First-principles data

Formula  Symmetry  Case  Functional  Remark  Result  observed
SO2  Aea2  +2% uniaxial strain along [010], other dimensions held  HSE06+D3  -  calculated smallest direct gap 5.173 eV; hole mass (harmonic mean over directions) 2.116 m_e; energy relative to the unstrained cell -0.033 meV/atom; uniaxial stress, positive in tension 0.254 GPa  -
C6H4BCl3N2Se  C2/m  -  rVV10  -  calculated smallest direct gap 1.516 eV  -
Au1 Bi1 Te1  C2/c  +1.6% biaxial strain in the (001) plane  PBEsol0  -  calculated smallest direct gap 1.399 eV; energy relative to the unstrained cell 3.883 meV/atom; mean in-plane stress, positive in tension 1.322 GPa  -
Ga3 In5 S1 Se7  P3m1  +2.4% biaxial strain in the (0001) plane, other dimensions held  GW (G0W0 from PBEsol)  doubtful: a single step from semilocal orbitals may not be sound here  calculated smallest direct gap 0.801 eV  -
Ag3 As1 K3 Sb1  R3m  at 4.5 GPa  evGW0@PBEsol  -  calculated smallest direct gap 1.358 eV; median energy of the optical transitions 3.364 eV  -
C8H6S2  P21/c  -  GW (G0W0 from PBEsol)  -  calculated smallest direct gap 4.454 eV  -
Ba3 Mg1 O9 Ta2  P-3m1  at 9 GPa  HSE06 hybrid DFT  -  calculated smallest direct gap 5.099 eV  -
Ba2BiSbO6  R-3  -0.5% biaxial strain in the (0001) plane  GW (G0W0 from HSE06)  -  calculated smallest direct gap 4.575 eV; median energy of the optical transitions 9.333 eV  -
Cd1 Mg2 O4 Zn1  P3m1  +2.4% biaxial strain in the (0001) plane, other dimensions held  HSE06 hybrid DFT  -  calculated smallest direct gap 2.240 eV; hole mass (harmonic mean over directions) 1.179 m_e  -
Pb4 S1 Sn1 Te4  R-3m  -  r2SCAN meta-GGA  -  calculated smallest direct gap 0.696 eV  -
Ge2 S1 Se1  Pmn21  -0.8% biaxial strain in the (010) plane  DFT-LDA  doubtful: it relaxed to a cell whose proportions differ from the given one's by over 8%  calculated smallest direct gap 0.749 eV  unstrained Ge2 S1 Se1 (alloy, Pnma): smallest direct gap 1.38 eV (polarised absorption and photoreflectance)
Ca2 O3 Zn1  P-3m1  -  HSE06 hybrid DFT  -  calculated smallest direct gap 4.837 eV; hole mass (harmonic mean over directions) 0.911 m_e  -
Cd3Zn5S6Te2  P3m1  -  HISS+SOC  -  calculated smallest direct gap 1.240 eV; hole mass (harmonic mean over directions) 0.306 m_e  -
Ge1 Hf1 O8 Si2  Pm  -  DD-r²SCANH  -  calculated smallest direct gap 4.772 eV  -
Ac1 Fe1 H6 Li1  P3m1  -1% uniaxial strain along [0001]  HSE06 hybrid DFT  -  calculated smallest direct gap 2.817 eV; energy relative to the unstrained cell 0.358 meV/atom; uniaxial stress, positive in tension -0.994 GPa  -
C4 F6  R-3m  -  SCAN0  -  calculated smallest direct gap 8.708 eV  -
C34H42N6NiS4  P-1  at 1.5 GPa  DD-r²SCANH  -  calculated smallest direct gap 2.262 eV  -
Al2 As3 In4 P3  P3m1  on the lattice of In4Ga2P3As3  GAM  -  calculated smallest direct gap 0.416 eV  -
C5 Ru1 Se5  C2/c  at 4 GPa  DFT (PBEsol)  -  calculated smallest direct gap 0.863 eV  -
C12H6Te6  C2/c  -  B3LYP  -  calculated smallest direct gap 1.861 eV  -
CH4N2Se  Pmc21  +3.6% shear strain between [100] and [001]  HISS  -  calculated smallest direct gap 4.482 eV; hole mass (harmonic mean over directions) 1.114 m_e  -
Hf3 O9 Pb2 Sr1  Cmmm  -  mBJ  -  calculated smallest direct gap 4.309 eV  -
Cd5 Hg1 S4 Te2  P3m1  -  PBEsol0  -  calculated smallest direct gap 1.051 eV  -
C20H14N2  P-1  -  HSE06+D3  -  calculated smallest direct gap 3.007 eV; hole mass (harmonic mean over directions) 3.044 m_e  -
Ag1 F7 In2  R-3m  -  DFT (PBEsol)  doubtful: two programs disagree under PBEsol  calculated smallest direct gap 0.546 eV  -
C20H20S2  P-1  at 2 GPa  HSE06+D3(BJ)  -  calculated smallest direct gap 3.293 eV  -
double perovskite LiLa2NbO6  -  -  HSE06 hybrid DFT  -  calculated smallest direct gap 5.171 eV  -
C2H8N2  P21/c  at 3 GPa  DSH  -  calculated smallest direct gap 8.200 eV  -
Cd3ZnS3Te  P3m1  at 1 GPa  HSE06 hybrid DFT  -  calculated smallest direct gap 0.640 eV  -
Bi1 Ga2 Ir4 Nb4 Sb1  I-4  +6.75% shear strain between [110] and [001]  vdW-DF2  -  calculated smallest direct gap 0.259 eV  -
AuCuO  P21/m  +0.5% biaxial strain in the (100) plane  DFT (PBEsol)  -  calculated smallest direct gap 0.183 eV  -
MgSiN2  Cm  on the lattice of MgGeN2  GW (G0W0 from HSE06)  -  calculated smallest direct gap 4.220 eV  MgSiN2 (Pna21): smallest direct gap 6.35 eV (film, optical transmittance)